Simulation summary

Formula & Symmetry & Case & Functional & Remark & Result & experiment \\
\hline
Hg2Cd2MgS5 & Imm2 & - & DFT-PBEsol & - & transverse speed of sound in a polycrystal 1.754 km/s; elastic Debye temperature 202.7 K & - \\
Mn3MgSTe3 & C2 & - & DFT-PBEsol & - & bulk modulus 38 GPa & - \\
W3TaSe7Te & P3m1 & - & SCAN & - & density of states within about 0.4 eV of the Fermi level 0.246 states/eV per atom & - \\
BiRuTiLi & F-43m & - & DFT (LDA) & - & lowest optical phonon at the zone centre (negative if imaginary) 175.4 cm⁻¹ & - \\
NaBiHf2O6 & R3 & +3% uniaxial strain along [11-20] & DFT (r2SCAN) & - & volume 13.6 Å³ per atom & - \\
AgAs3 & R-3m & - & DFT-PBEsol & - & density of states within about 0.2 eV of the Fermi level 0.462 states/eV per atom; mean Fermi velocity 9.283 10⁵ m/s & - \\
Sc2S2O6ClF & Pm & - & DFT-PBEsol & doubtful & hole mass (harmonic mean over directions) 3.266 m_e & - \\
PbSiGe2 & C2/m & +1% uniaxial strain along [010] & PET-OMat-S (machine-learned potential) & without LO-TO splitting & highest zone-center phonon 349 cm⁻¹ & - \\
NaRbS & P4/nmm & +0.5% strain applied along the [001] axis & PBEsol+D3(BJ) & - & energy relative to the unstrained cell 0.033 meV/atom; uniaxial stress, positive in tension 0.148 GPa & - \\
barium telluride & P6_3/mmc & - & GW (G0W0@HSE06) & - & computed band gap 2.62 eV & - \\
AgPdYMg & F-43m & - & SevenNet-0 (machine-learned potential) & - & volume 20.5 Å³ per atom & - \\
Bi2CdCaS4Br2 & C2/m & - & MACE-MPA-0 (machine-learned potential) & - & shear modulus (Hill average) 16.15 GPa; Young's modulus (Hill average) 41.52 GPa; highest zone-centre vibration of the computed cell 310.8 cm⁻¹; energy of mixing from CaBiS2Br and CdBiS2Br in the C2/m structure -12.47 meV/atom; Poisson's ratio (Hill average) 0.285; longitudinal speed of sound in a polycrystal 3.203 km/s & - \\
HfIrPdIn & F-43m & - & hybrid DFT (HSE06) & - & lowest optical phonon at the zone centre (negative if imaginary) 90.72 cm⁻¹ & - \\
ZnHgCa2Se4 & R3m & - & DFT (r2SCAN) & doubtful & mean electronic relative permittivity 5.774; long-wavelength refractive index (mean over directions) 2.403 & - \\
FeCo2 & C2/c & -1.2% strain applied along the [010] axis & SevenNet-0 (machine-learned potential) & without LO-TO splitting & highest zone-center phonon 241 cm⁻¹ & - \\
3C-aluminum nitride & - & under 6 GPa & MEAM (force field) & - & volume 10.2 Å³ per atom & AlN (P63mc) at ambient pressure: volume 10.43 Å³/atom (diffraction) \\
HfTi2 & P6/mmm & on the lattice of HfZr2 & PET-OMat-S (machine-learned potential) & without LO-TO splitting & highest zone-center phonon 125 cm⁻¹ & - \\
Ba2TaSnO6 & Fm-3m & - & DFT (r2SCAN) & without LO-TO splitting & highest zone-center phonon 760 cm⁻¹ & - \\
AlZnMgCuS4 & I-4 & - & LMBJ & - & electron effective mass 0.30 electron masses & - \\
Ba2ZrSnO6 & Fm-3m & at 6 GPa & hybrid DFT (HSE06) & - & computed band gap 6.37 eV & BaZr0.5Sn0.5O3 (alloy, Pm-3m) at ambient pressure: band gap 4.2 eV (UV-vis diffuse reflectance at room temperature) \\
Mg4ZnO5 & I4/mmm & +2.4% biaxial strain in the (001) plane & WC & - & computed smallest direct gap 3.500 eV & - \\
Zn2TiSi & P4/mmm & under biaxial strain of +1% in the (001) plane & DFT (r2SCAN) & - & density of states within about 0.2 eV of the Fermi level 0.276 states/eV per atom; mean Fermi velocity 6.656 10⁵ m/s; energy relative to the unstrained cell 2.457 meV/atom; mean in-plane stress, positive in tension 2.710 GPa & - \\
L12 YAl3 & Pm-3m & - & hybrid DFT (HSE06) & doubtful: it includes the strain energy of another functional's geometry & formation energy -0.48 eV per atom & YAl3 (P63/mmc): formation enthalpy -186 kJ/mol, or -0.481 eV per atom (give or take 0.019, at 298 K, by high-temperature Calvet calorimetry) \\
InAgGeSe4 & I-4 & - & MACE-MPA-0 (machine-learned potential) & - & lowest optical phonon at the zone centre (negative if imaginary) 45.15 cm⁻¹ & - \\
Ta5Zr & Cmmm & - & DFT-PBEsol & - & longitudinal speed of sound in a polycrystal 4.104 km/s; transverse speed of sound in a polycrystal 1.921 km/s; elastic Debye temperature 244.4 K & - \\
ZrMgN2 & R-3m & under biaxial strain of -1% in the (0001) plane & LC-ωPBE & - & computed smallest direct gap 8.195 eV & - \\
HBr phase III & Cmc21 & - & HSE06+D3 & - & computed band gap 6.04 eV & - \\
HgSr2O2Cl2 & C2/m & - & r2SCAN+D3(BJ) & doubtful: it includes the strain energy of another functional's geometry & formation energy -2.37 eV per atom & - \\
B1 calcium selenide & - & +1.5% strain applied along the [111] axis & hybrid DFT (HSE06) & - & computed band gap 3.02 eV & unstrained CaSe (Fm-3m): band gap 3.85 eV \\
ordered AlAs0.5Sb0.5 & P3m1 & - & AM05 & - & volume 26.1 Å³ per atom & - \\
HgRb2Se & Fm-3m & - & vdW-DF & - & volume 36.5 Å³ per atom & - \\
AlGaPSb & P-4m2 & - & PBE0-1/3 & - & computed smallest direct gap 2.106 eV & - \\